Simulation summary

PdCr$_{2}$RuP$_{4}$ [P$\bar{3}$m1, No. 164], -1.2% biaxial strain in the (0001) plane by PBE → average volume per atom 13.6 Å³/atom
aluminum antimonide [R$\bar{3}$m, No. 166] by PBE → average volume per atom 23.1 Å³/atom; vs measured: AlSb (F-43m): volume 28.86 Å³/atom (diffraction)
Mn$_{3}$Ni$_{3}$SbP$_{2}$ [P$\bar{6}$, No. 174] by r2SCAN+rVV10 → electronic density of states near the Fermi level (within about 0.2 eV) 0.572 states/eV per atom, spin polarization near E$_{F}$ -15.89 %, maximum local spin moment 3.358 Bohr magnetons
PdNi [P$\bar{6}$m2, No. 187], +1.5% biaxial strain in the (10-10) plane by SCAN → calculated VBM–CBM gap 0.00 eV
Zn4TeSe3 [P-43m], at 8 GPa by PBE → directionally averaged hole effective mass (harmonic mean) 0.228 m₀
Li$_{2}$H$_{2}$SbCl [Pm, No. 6], at 2.5 GPa by HSE06 → calculated VBM–CBM gap 0.87 eV
Ge$_{4}$S$_{6}$TeSe [Pm, No. 6], on the lattice of Sn4S6TeSe by PBE+D3(BJ) → electronic density of states near the Fermi level (within about 0.4 eV) 0.287 states/eV per atom
ordered Hf$_{0.5}$Zr$_{0.5}$O$_{2}$ [P2$_{1}$/m, No. 11] by LDA → average volume per atom 10.7 Å³/atom
cubic perovskite BaMoO$_{3}$ [Pm$\bar{3}$m, No. 221] by PBEsol → average volume per atom 12.9 Å³/atom
ordered Sb$_{0.5}$As$_{1.5}$Ga [P3m1, No. 156] by PBEsol → electronic density of states near the Fermi level (within about 0.2 eV) 0.338 states/eV per atom
ScAlO3 [R-3c], at 20 GPa by r2SCAN → average volume per atom 8.7 Å³/atom; vs measured: ScAlO3 (Pnma) at ambient pressure: volume 9.30 Å³/atom (diffraction)
low quartz (silica) by LDA → elastic constant C$_{33}$ 126.1 GPa, elastic constant C$_{44}$ 56.95 GPa, VRH Poisson's ratio 0.173, v$_{L}$ (polycrystal) 6.108 km s⁻¹, aggregate shear-wave velocity V$_{S}$ 3.841 km s⁻¹, θ$_{D}$^el 553.7 K; vs measured: C33 107.1 GPa (alpha quartz, single crystal), C44 57.1 GPa (quartz, single crystal, 293 K), Poisson's ratio 0.08 (α-quartz, isotropic average), longitudinal speed of sound 6.05 km/s (α-quartz, 298 K), transverse speed of sound 4.09 km/s (295 K, Voigt-Reuss-Hill average of measured elastic constants), Debye temperature 572 K (α, calorimetric, from low-temperature specific heat)